First-principles data

NaAuSe₂(010) slab (space group #14), film 4.2 angstroms in thickness; r²SCAN; calculated direct gap E_g,dir: 1.470 eV
BaCa₂Br₆(11-20) slab (space group #162), film 7.4 angstroms in thickness; HSE06; calculated direct gap E_g,dir: 5.531 eV
BaScCuTe3 (space group P21/m); HISS+SOC; calculated direct gap E_g,dir: 0.961 eV; hole conductivity effective mass (directional harmonic mean): 0.353 m₀
SiGe(001) slab (space group #91), 12.5 Å layer with hydrogen surface passivation; HSE06; calculated direct gap E_g,dir: 1.679 eV
scheelite-type ScVO₄(101) slab, film 8.8 angstroms in thickness; HISS; calculated direct gap E_g,dir: 5.222 eV; vs experiment: bulk ScVO4 (I41/amd): optical gap = 3.49 eV (77 K, lowest band of the luminescence excitation spectrum)
ScCuSnS₃(110) slab (space group #36), film 7.2 angstroms in thickness; TM; calculated direct gap E_g,dir: 1.451 eV
H₂Cd₂O₃ (space group #164), nanosheet, 1L; HSE06+D3; calculated direct gap E_g,dir: 2.433 eV
Al₄PAsSb₂ (space group #156); HSE06; calculated direct gap E_g,dir: 0.998 eV